DFT results

Crystal, Space group, System, Theory, Remark, Average volume per atom [Å^3/atom], experiment
wurtzite ZnS, P63mc, +1.5% biaxial strain in the (10-10) plane, DFT (PBEsol), -, 19.6, unstrained ZnS (P63mc): volume 19.81 Å³/atom (diffraction)
monoclinic NaCo5O3F5, Cm, -3% uniaxial strain along [010], DFT (PBE), not the ground state, 11.6, -
Ba2HfTiO6, Pmm2, -, DFT (LDA), -, 13.3, -
rhombohedral PdAg4Cd2In, R-3m, -, PET-OMat-S (machine-learned potential), -, 18.9, -
cubic W3Al, Pm-3n, -, DFT (PBEsol), -, 15.2, -
Hf2W2NbN5, Cm, -, DFT (LDA), -, 10.5, -
bcc indium, -, -, r2SCAN+rVV10, -, 26.1, In (I4/mmm): volume 25.49 Å³/atom (diffraction)
orthorhombic ordered GaAs0.5Sb0.5, Pmc21, +1% uniaxial strain along [100], DFT (PBE), -, 26.9, -